| Compound | Space group | Case | expt. | Functional | Remark | Result |
|---|---|---|---|---|---|---|
| Hf3Fe | Cmcm | +1% biaxial strain in the (001) plane | - | CHGNet 0.3.0 (machine-learned potential) | doubtful: it relaxed to a cell whose proportions differ from the given one's by over 8% | strain energy 0.703 meV/atom; average in-plane stress (tensile positive) 0.664 GPa |
| Li2Ba2PBi | P-6m2, No. 187 | - | - | PET-OMat-S (machine-learned potential) | without LO-TO splitting | highest optical phonon frequency at Γ 364 cm-1 |
| MnP-type ZrTe | Pnma | at 1 GPa | ZrTe (Pnma) at ambient pressure: volume 24.20 Å³/atom (293 K, diffraction) | MACE-MPA-0 (machine-learned potential) | - | cell volume per atom 24.3 Å^3/atom |
| Ag5Cu3 | P2/m, No. 10 | +1.6% biaxial strain in (001), no Poisson relaxation | - | HISS | - | DOS near EF (about ±0.2 eV) 0.247 states/eV per atom |
| HfTaSeTe3 | Pm, No. 6 | (001) biaxial strain, ε = -2% | - | r2SCAN+rVV10 | - | DOS near EF (about ±0.2 eV) 0.433 states/eV per atom; strain energy 8.168 meV/atom; average in-plane stress (tensile positive) -2.494 GPa |
| LiVPtCd | F-43m, No. 216 | - | - | DFT-HSE06 | - | calculated energy band gap 0.78 eV |
| Al2TeO6 | P-31m, No. 162 | (11-20) biaxial strain, ε = -3% | - | DFT-HSE06 | - | a-axis lattice constant 4.670 Å; lattice parameter c 4.100 Å; ρ 5.811 g/cc; average nearest-neighbor distance 1.847 Å; minimum first-shell distance around Al 1.837 Å; longest Al–neighbour distance in the first coordination sphere 1.897 Å |
| Cu3AgZn2Si2Te8 | C2 | - | - | DFT-PBEsol | - | E_form -0.12 eV/atom |
| VPd2Au | R-3m | - | - | SevenNet-0 (machine-learned potential) | without LO-TO splitting | highest optical phonon frequency at Γ 252 cm-1 |
| Hf2Zr3N5 | I4/mmm | - | - | SevenNet-0 (machine-learned potential) | - | min. optical phonon freq. at Γ (imag. as negative) 69.63 cm-1 |
| YScSe2O6F2 | Pm, No. 6 | - | - | DFT-r2SCAN | doubtful | hole effective mass mh* harmonically averaged over directions 2.007 m₀ |
| KYS2 | P63/mmc, No. 194 | - | - | DFT-HSE06 | - | calculated direct band gap 4.051 eV; hole effective mass mh* harmonically averaged over directions 0.680 m₀ |